DFT-HSE06 gives NaSr3CrRu2ReO16 [P-4m2, #115] a calculated bandgap of 2.47 eV.

an optimally tuned hybrid with spin-orbit coupling predicts that Li3In3SiTe4Se4 [P2, #3] has a calculated bandgap of 2.97 eV.

DFT-HSE06 gives HgCrO4 (mercuric chromate) [Pnma, #62] a calculated bandgap of 3.16 eV.

DFT-HSE06 predicts that NiCu8Ge3 [P63, #173] has a calculated bandgap of 0.00 eV.

DFT-r2SCAN predicts that ZnGeP2 [P-42c] has a calculated bandgap of 0.48 eV. In experiments on ZnGeP2 (I-42d), the band gap is 2.0 eV (single crystal, absorption edge and electroreflectance).

DFT-r2SCAN predicts that Ni2GaSi [P4/mmm] has a calculated bandgap of 0.00 eV.

DFT-HSE06 predicts that CaGe2O5 [C2/c, #15] has a calculated bandgap of 4.35 eV.

DFT-HSE06 gives Ba7CuFe8As16O44 [Pm, #6] a calculated bandgap of 2.75 eV.

DFT-HSE06 predicts that Ti2SnO5 [Pbam, #55] has a calculated bandgap of 1.87 eV.

DFT-HSE06 gives Na2MgSi [P63/mmc, #194] a calculated bandgap of 0.38 eV.

DFT-r2SCAN gives Pm5Si3 [I4/mcm] (remark: 4f levels left out) a calculated bandgap of 0.00 eV.

G0W0 with spin-orbit coupling predicts that Bi2OS2 [P4/nmm, #129] has a calculated bandgap of 0.76 eV. Experimentally, it has a band gap of 0.99 eV (tetragonal layered, CeOBiS2 type, powder, diffuse reflectance).

DFT-HSE06 predicts that Ca15PbO16 [Im-3m, #229] has a calculated bandgap of 3.82 eV.

DFT-HSE06 gives Zn2Be2TeSe3 [Pc, #7] a calculated bandgap of 3.20 eV.

GW (G0W0@r²SCAN) predicts that Zr3GeO8 [I-42m, #121] (start: r²SCAN) has a calculated bandgap of 6.15 eV.

HSE06+D3 gives Si2H2S3 [P-421c, #114] a calculated bandgap of 4.20 eV.

DFT-HSE06 predicts that Na2PbS2 [P-3, #147] has a calculated bandgap of 2.42 eV.

r²SCAN0 predicts that CsAg7Bi8F32 [Cm, #8] has a calculated bandgap of 5.50 eV.

DD-r²SCANH with spin-orbit coupling gives Mg11CdZn12O24 [P-3m1, #164] a calculated bandgap of 5.01 eV.

DFT-HSE06 gives Ba2SrSc2WO9 [P-3m1, #164] a calculated bandgap of 3.83 eV.

DFT-HSE06 predicts that InRh3Te2S3 [P212121, #19] has a calculated bandgap of 0.66 eV.

DFT-HSE06 gives Na5In2Ga3O10 [I-4] a calculated bandgap of 3.71 eV.

DFT-PBEsol predicts that Lu2Hf3N6 [C2/m, #12] has a calculated bandgap of 0.27 eV.

r²SCAN+rVV10 gives Lu3Pd [Pnma, #62] a calculated bandgap of 0.00 eV.